Relaxed structures from a DFT study of As on N's site in Si3N4 (P31c)

They can include metastable forms and reference structures, such as a clean host or a free molecule. Learned potentials proposed many of the starting structures, and made any amorphous part.

A periodic cell (AsN47Si36, charge -4), relaxed in r2SCAN with forces of up to 0.30 eV/Å left:
84
Lattice="3.8763 -6.7139 5.6197 -7.7525 0 5.6197 -3.8763 -6.7139 -5.6197" pbc="T T T"
As -3.875 -6.713 -4.852
N -2.533 -8.955 -2.516
N -6.49 -6.76 -2.511
N -2.604 -4.435 -2.516
N -5.01 -9.352 -1.301
N -3.875 -6.714 -1.331
N -1.022 -6.374 -1.297
N -5.592 -4.414 -1.3
N -1.718 -11.114 -1.225
Si -3.54 -8.417 -1.241
N -8.769 -6.386 -1.225
Si -5.519 -6.154 -1.24
Si -2.568 -5.571 -1.239
N -1.144 -2.644 -1.227
Si -1.346 -9.926 -0.04
Si -6.132 -9.63 0.002
Si -7.923 -7.298 -0.039
Si -0.22 -7.211 0.004
Si -5.271 -3.302 0.002
Si -2.357 -2.917 -0.04
N -2.645 -8.769 0.186
N -6.272 -6.751 0.188
N -2.71 -4.62 0.187
N -5.534 -9.033 1.532
N -1.039 -6.992 1.533
N -5.051 -4.116 1.534
N -1.135 -10.551 1.558
Si -2.558 -7.825 1.625
Si -5.497 -7.301 1.625
N -8.571 -7.168 1.558
N -3.876 -6.714 1.593
Si -3.572 -5.017 1.625
N -1.92 -2.422 1.556
Si 0.361 -11.462 1.683
Si -10.108 -8.011 1.682
Si -1.879 -0.67 1.688
N -3.875 -11.168 2.506
N -7.73 -4.49 2.505
N -0.02 -4.488 2.505
Si -4.195 -12.856 2.847
Si -2.309 -10.494 2.794
Si -7.931 -6.182 2.794
Si 1.601 -3.92 2.846
Si -1.386 -3.468 2.793
Si -9.032 -3.37 2.844
Si -5.236 -10.146 2.851
Si -0.226 -6.177 2.852
Si -6.166 -3.821 2.852
N -2.678 -8.819 3.027
N -6.296 -6.701 3.028
N -2.652 -4.625 3.028
N -6.463 -11.304 3.083
N 1.388 -6.663 3.085
N -6.555 -2.179 3.083
N -5.032 -9.239 4.329
N -1.111 -6.453 4.33
N -5.483 -4.451 4.33
N -3.875 -6.715 4.353
Si -3.548 -8.388 4.457
Si -5.488 -6.163 4.459
Si -2.59 -5.594 4.459
Si -6.541 -12.413 4.598
Si 2.388 -6.17 4.598
Si -7.48 -1.559 4.595
N -0.072 -8.982 5.279
N -7.741 -8.873 5.281
N -3.812 -2.286 5.281
Si -6.14 -9.483 5.645
Si -0.342 -7.291 5.645
Si -5.141 -3.367 5.645
N -6.407 -11.096 5.904
N -2.657 -8.855 5.852
N -6.336 -6.701 5.855
N 1.187 -6.715 5.905
N -2.632 -4.589 5.854
N -6.405 -2.329 5.901
N -3.873 -6.714 6.914
N -5.511 -8.935 7.196
N -1.132 -7.025 7.197
N -4.979 -4.183 7.198
Si -2.651 -7.848 7.341
Si -5.466 -7.207 7.348
Si -3.507 -5.088 7.343
N -3.883 -6.717 9.289

A periodic cell (AsN47Si36, charge -3, atomic moments summing to 0.4 μB), relaxed in r2SCAN with forces of up to 0.33 eV/Å left:
84
Lattice="3.8763 -6.7139 5.6197 -7.7525 0 5.6197 -3.8763 -6.7139 -5.6197" pbc="T T T"
As -3.676 -6.787 -3.716
N -6.469 -6.76 -2.571
N -2.684 -4.268 -2.572
N -2.595 -8.861 -2.227
Si -2.621 -5.654 -1.385
N -1.614 -11.123 -1.303
N -5.093 -9.353 -1.283
N -0.976 -6.323 -1.266
N -5.593 -4.428 -1.329
N -1.147 -2.543 -1.283
N -8.825 -6.409 -1.244
Si -5.544 -6.173 -1.201
Si -3.663 -8.398 -1.029
N -3.971 -6.728 -0.898
Si -1.412 -9.912 -0.08
Si -2.337 -2.953 -0.078
Si -6.201 -9.64 -0.003
Si -7.969 -7.308 0.006
Si -0.222 -7.199 -0.01
Si -5.221 -3.325 -0.039
N -2.705 -4.63 0.108
N -6.356 -6.727 0.203
N -2.71 -8.841 0.331
N -1.195 -10.646 1.49
N -5.571 -9.021 1.514
N -1.018 -6.984 1.532
N -5.021 -4.11 1.512
N -1.863 -2.409 1.509
Si 0.338 -11.402 1.638
Si -5.509 -7.277 1.623
N -8.604 -7.109 1.574
Si -3.532 -5.029 1.58
Si -1.816 -0.679 1.625
Si -2.546 -7.815 1.686
N -3.873 -6.714 1.734
Si -9.83 -8.368 1.812
N -3.895 -11.186 2.491
N -7.746 -4.452 2.496
N 0.075 -4.416 2.49
Si 1.76 -3.72 2.713
Si -4.173 -12.876 2.823
Si -2.321 -10.511 2.778
Si -5.242 -10.144 2.785
Si -7.945 -6.152 2.816
Si -0.176 -6.101 2.781
Si -6.15 -3.848 2.829
Si -1.329 -3.448 2.787
Si -9.058 -3.338 2.799
N -6.494 -11.33 2.997
N -6.289 -6.663 3.026
N 1.437 -6.701 3.018
N -2.596 -4.632 2.982
N -6.517 -2.167 3.036
N -2.652 -8.835 3.067
N -5.047 -9.277 4.289
N -1.033 -6.422 4.283
N -5.508 -4.414 4.332
Si -2.542 -5.599 4.411
Si -6.463 -12.264 4.484
Si -3.558 -8.41 4.462
N -3.851 -6.717 4.496
Si -5.476 -6.121 4.454
Si 2.244 -6.126 4.456
Si -7.411 -1.677 4.476
N -0.032 -8.971 5.245
N -7.786 -8.88 5.279
N -3.891 -2.302 5.34
Si -6.187 -9.478 5.575
Si -0.262 -7.284 5.563
N -6.517 -11.146 5.786
N -2.629 -8.891 5.825
N -6.309 -6.766 5.809
N 1.329 -6.719 5.799
N -2.576 -4.626 5.826
Si -5.244 -3.357 5.752
N -6.504 -2.196 5.778
N -5.052 -4.572 7.012
N -5.502 -8.96 7.096
N -1.039 -7.047 7.125
Si -5.462 -7.231 7.244
Si -3.492 -5.141 7.211
Si -2.525 -7.927 7.26
N -3.793 -6.818 7.284
N -3.874 -6.69 10.061

A periodic cell (AsN47Si36, charge -2), relaxed in r2SCAN with forces of up to 0.17 eV/Å left:
84
Lattice="3.8763 -6.7139 5.6197 -7.7525 0 5.6197 -3.8763 -6.7139 -5.6197" pbc="T T T"
N -3.861 -6.714 -3.992
N -2.644 -8.807 -2.608
N -6.321 -6.64 -2.623
N -2.577 -4.622 -2.592
N -5.337 -9.072 -1.504
N -1.469 -11.118 -1.328
N -8.778 -6.437 -1.266
N -0.991 -6.395 -1.273
N -5.54 -4.394 -1.252
N -1.146 -2.631 -1.296
Si -3.675 -8.417 -1.248
N -3.868 -6.69 -1.202
Si -5.499 -6.127 -1.174
Si -2.529 -5.613 -1.17
Si -6.162 -9.625 -0.023
Si -7.957 -7.284 0.004
Si -5.215 -3.266 0.01
Si -2.307 -2.895 -0.036
Si -1.396 -9.912 0.071
Si -0.289 -7.299 0.056
N -6.322 -6.734 0.211
N -2.665 -4.581 0.199
As -3.634 -9.971 0.35
Si -2.471 -7.965 1.48
N -8.766 -7.009 1.53
N -5.006 -4.101 1.535
N -1.679 -2.299 1.458
Si 0.354 -11.73 1.649
N -1.076 -10.808 1.595
N -5.8 -9.013 1.635
Si -10.296 -7.831 1.623
Si -5.499 -7.306 1.644
N -0.988 -6.916 1.593
N -3.856 -6.777 1.612
Si -3.549 -5.081 1.617
Si -1.623 -0.561 1.623
N -7.726 -4.472 2.477
N 0.009 -4.398 2.623
N -3.882 -11.165 2.652
Si -4.096 -12.86 2.836
Si -2.266 -10.499 2.831
Si -7.955 -6.16 2.813
Si -6.152 -3.835 2.809
Si -9.078 -3.449 2.797
Si -1.415 -3.4 2.775
Si -5.275 -10.134 2.86
Si -0.201 -6.101 2.857
Si 1.616 -3.786 2.875
N -6.494 -11.352 3.025
N -6.308 -6.656 3.02
N 1.44 -6.668 3.042
N -2.629 -4.631 2.993
N -6.521 -2.142 3.027
N -2.569 -8.815 3.07
N -5.017 -9.313 4.368
Si -3.523 -8.409 4.433
N -3.879 -6.72 4.449
N -1.028 -6.389 4.372
Si 2.299 -6.1 4.44
Si -2.572 -5.598 4.436
N -5.574 -4.405 4.354
Si -6.425 -12.319 4.462
Si -5.513 -6.146 4.468
Si -7.422 -1.719 4.451
N -7.72 -8.96 5.307
N 0.005 -8.932 5.307
N -3.895 -2.247 5.322
Si -6.166 -9.602 5.63
Si -0.206 -7.235 5.625
Si -5.22 -3.283 5.632
N -6.488 -11.304 5.848
N -6.343 -6.747 5.839
N 1.438 -6.699 5.82
N -2.771 -4.588 5.803
N -6.508 -2.129 5.836
N -2.623 -8.824 5.856
N -5.56 -9.025 7.167
N -1.017 -7.001 7.164
N -5.053 -4.089 7.167
Si -2.553 -7.827 7.268
Si -5.524 -7.284 7.263
N -3.882 -6.719 7.276
Si -3.587 -5.009 7.266
N -3.847 -6.743 10.086

A periodic cell (AsN47Si36, charge +3, atomic moments summing to 0.6 μB), relaxed in r2SCAN with forces of up to 0.13 eV/Å left:
84
Lattice="3.8763 -6.7139 5.6197 -7.7525 0 5.6197 -3.8763 -6.7139 -5.6197" pbc="T T T"
N -3.879 -6.717 -3.949
N -6.34 -6.674 -2.573
N -2.606 -4.561 -2.578
N -2.622 -8.824 -2.503
N -1.627 -11.171 -1.301
N -1.033 -6.376 -1.285
N -5.599 -4.361 -1.28
N -1.159 -2.588 -1.263
N -4.972 -9.317 -1.207
N -3.876 -6.651 -1.167
N -8.782 -6.32 -1.244
Si -5.512 -6.101 -1.149
Si -2.545 -5.549 -1.143
Si -3.48 -8.335 -1.04
Si -0.752 -10.344 -0.089
Si -6.228 -9.537 -0.005
Si -7.988 -7.223 0.029
Si -0.221 -7.209 -0.025
Si -5.224 -3.248 0.013
Si -2.286 -2.884 0.018
N -6.341 -6.71 0.222
N -2.647 -4.554 0.241
As -3.694 -11.09 0.389
N -1.14 -10.823 1.537
N -5.544 -9 1.522
Si -2.612 -7.796 1.513
N -8.809 -6.962 1.536
N -1.056 -7.01 1.478
N -5.035 -4.057 1.535
Si -5.513 -7.238 1.649
N -1.678 -2.285 1.55
Si 0.327 -11.764 1.741
Si -10.303 -7.835 1.688
N -3.896 -6.657 1.656
Si -3.563 -4.962 1.654
Si -1.634 -0.567 1.672
N -3.866 -11.183 2.385
N -7.745 -4.448 2.497
N 0.021 -4.467 2.558
Si -4.111 -12.935 2.84
Si -2.238 -10.462 2.822
Si -5.279 -10.1 2.819
Si -0.247 -6.176 2.786
Si -7.974 -6.129 2.81
Si -6.172 -3.798 2.813
Si 1.591 -3.791 2.815
Si -9.075 -3.404 2.825
Si -1.325 -3.412 2.829
N -2.688 -8.816 2.932
N -6.515 -11.285 3.02
N -6.342 -6.684 3.035
N 1.39 -6.733 3.015
N -2.623 -4.549 3.039
N -6.541 -2.112 3.034
N -4.978 -9.351 4.338
N -1.065 -6.436 4.316
N -5.564 -4.375 4.347
Si -6.468 -12.302 4.416
Si -3.525 -8.368 4.413
N -3.884 -6.686 4.446
Si 2.244 -6.218 4.402
Si -5.511 -6.104 4.445
Si -2.578 -5.568 4.43
Si -7.424 -1.711 4.473
N -7.721 -8.888 5.252
N 0.02 -8.949 5.308
N -3.905 -2.193 5.301
Si -6.115 -9.49 5.616
Si -0.268 -7.295 5.607
Si -5.247 -3.252 5.624
N -6.8 -11.183 5.764
N -2.608 -8.778 5.806
N -6.324 -6.726 5.829
N -2.632 -4.541 5.841
N 1.374 -6.646 5.862
N -6.521 -2.107 5.879
N -5.532 -9.009 7.149
Si -5.503 -7.27 7.249
N -1.038 -7.005 7.157
Si -3.571 -4.993 7.249
N -5.027 -4.064 7.156
Si -2.579 -7.823 7.262
N -3.879 -6.685 7.268
N -3.875 -6.725 10.082
